Task: estimate the DFT (r2SCAN) result for In2TiF6 [P-3m1] (+2.4% uniaxial strain along [1-100]).
Answer: calculated bandgap 2.56 eV

Q: What does DFT (r2SCAN) give for tetragonal ScMnSi [P4/nmm, No. 129]?
A: The magnetization M is 0.82 μ_B/atom.

Q: What does LDA+U+SOC give for CaLa2Zn6 [P6/mmm]?
A: The calculated bandgap is 0.00 eV.

Q: What does DFT-PBEsol give for monoclinic Sb₂RuFeO₆ [Cm, No. 8] (uniaxial strain ε = -4.5% along [100])?
A: The calculated bandgap is 0.00 eV.

Q: What does DFT (r2SCAN) give for orthorhombic TaWMo₄CuIr [Pmm2, No. 25] (+2% (010) biaxial strain)?
A: The calculated bandgap is 0.00 eV.

Task: estimate the PET-OMAD-S (machine-learned potential) result for Sc3Cu2Hg [P4/mmm].
Answer: elastic stiffness constant C44 53.10 GPa, Poisson's ratio (Voigt–Reuss–Hill average) 0.304, longitudinal acoustic velocity (polycrystalline average) 4.406 km s⁻¹, shear sound speed (polycrystalline) 2.338 km s⁻¹ and ΘD (elastic) 297.0 K

Q: What does GLLB-SC give for monoclinic Ba₂CaB₂Se₆ [C2/m, No. 12]?
A: The calculated bandgap is 3.36 eV.

Q: What does DFT-PBEsol give for MnPtCu2 [P4/mmm] (at 5 GPa)?
A: The dilatation ΔV/V is -2.555 %.

Task: estimate the DFT (r2SCAN) result for tetragonal Ba₂SnZr₃O₉ [P4/mmm, No. 123].
Answer: calculated bandgap 3.54 eV

Q: What does DFT-PBEsol give for TaNbAl6 [P4/mmm]?
A: The atomic volume is 15.6 Å³ per atom.

Task: estimate the DFT-PBEsol result for MnP-type vanadium(II) sulfide.
Answer: density of electronic states g(E) within roughly 0.2 eV on either side of the Fermi level 0.907 states/eV per atom

Task: estimate the GFN1-xTB (tight binding) result for trigonal In₆AsP₅ [P31m, No. 157] (+4.5% shear deformation between [112̄0] and [11̄00]).
Answer: elastic strain energy 4.013 meV atom⁻¹ and τ_shear 1.089 GPa

Task: estimate the SevenNet-l3i5+D3(BJ) (machine-learned potential) result for bromoform (CHBr₃) [P6₃, No. 173] (at a pressure of 1.5 GPa).
Answer: atomic volume 21.5 Å³ per atom

Q: What does DFT (r2SCAN) give for beta-MoB [Cmcm] (+0.8% uniaxial strain along [010]) (remark: doubtful: the k-mesh, or the interpolation on it, may be too coarse)?
A: The density of electronic states g(E) within roughly 0.2 eV on either side of the Fermi level is 0.438 states/eV per atom and the mean Fermi speed is 5.921 10⁵ m/s.

Task: estimate the DFT (LDA) result for D019 V₃Sn (-1.5% (0001) biaxial strain).
Answer: atomic volume 14.4 Å³ per atom
Experiment gives unstrained V3Sn (P63/mmc) a volume of 15.99 Å³/atom (diffraction).

Q: What does DFT (LDA) give for tetragonal Ba₂Pb₄HfO₈ [I4/mmm, No. 139] (at a pressure of 6 GPa)?
A: The calculated min. direct gap is 0.901 eV.

Task: estimate the MACE-MPA-0 (machine-learned potential) result for monoclinic Zn₂WO₄ [C2/c, No. 15].
Answer: bulk modulus 66 GPa

Q: What does DFT (r2SCAN) give for rhombohedral LiLa₂FeO₆ [R3̄, No. 148] (remark: not the ground state)?
A: The largest local magnetic moment (spin contribution) is 2.461 μB.

Task: estimate the DFT-PBEsol result for orthorhombic Ni₆FeCo₅ [Immm, No. 71].
Answer: crystal density 9.144 g cm⁻³, average nearest-neighbor distance ⟨dNN⟩ 2.408 angstrom, lattice parameter a 4.127 angstrom, b-axis length 4.993 angstrom, cell length c 12.38 angstrom and avg. NN distance at the Ni site (8 neighbors) 2.412 angstrom

Q: What does SevenNet-0+D3(BJ) (machine-learned potential) give for monoclinic ordered CuTlSi₀.₅Ge₀.₅Se₄ [C2, No. 5]?
A: The isotropic shear modulus μ (Hill approximation) is 9.41 GPa, the E_VRH is 25.92 GPa, the Poisson's ratio (Voigt–Reuss–Hill average) is 0.377, the longitudinal acoustic velocity (polycrystalline average) is 2.850 km s⁻¹, the shear sound speed (polycrystalline) is 1.266 km s⁻¹ and the ΘD (elastic) is 144.3 K.

Task: estimate the DFT-PBEsol result for tetragonal ScCu₂Zn [P4/mmm, No. 123].
Answer: atomic volume 14.4 Å³ per atom

Task: estimate the EAM (force field) result for tetragonal FeCo₂PdNi₄ [P4̄m2, No. 115] (remark: without LO-TO splitting).
Answer: highest optical phonon frequency at Γ 299 1/cm

Task: estimate the hybrid DFT (HSE06) result for triclinic Cu₂HgPbS₃Se [P1, No. 1] (P1 ordering, 67% unlike pairs).
Answer: density of electronic states g(E) within roughly 0.4 eV on either side of the Fermi level 0.164 states/eV per atom

Q: What does vdW-DF-cx give for orthorhombic Sr₂ZnSb₂ [Cmc2₁, No. 36]?
A: The formation enthalpy is -0.90 eV atom⁻¹.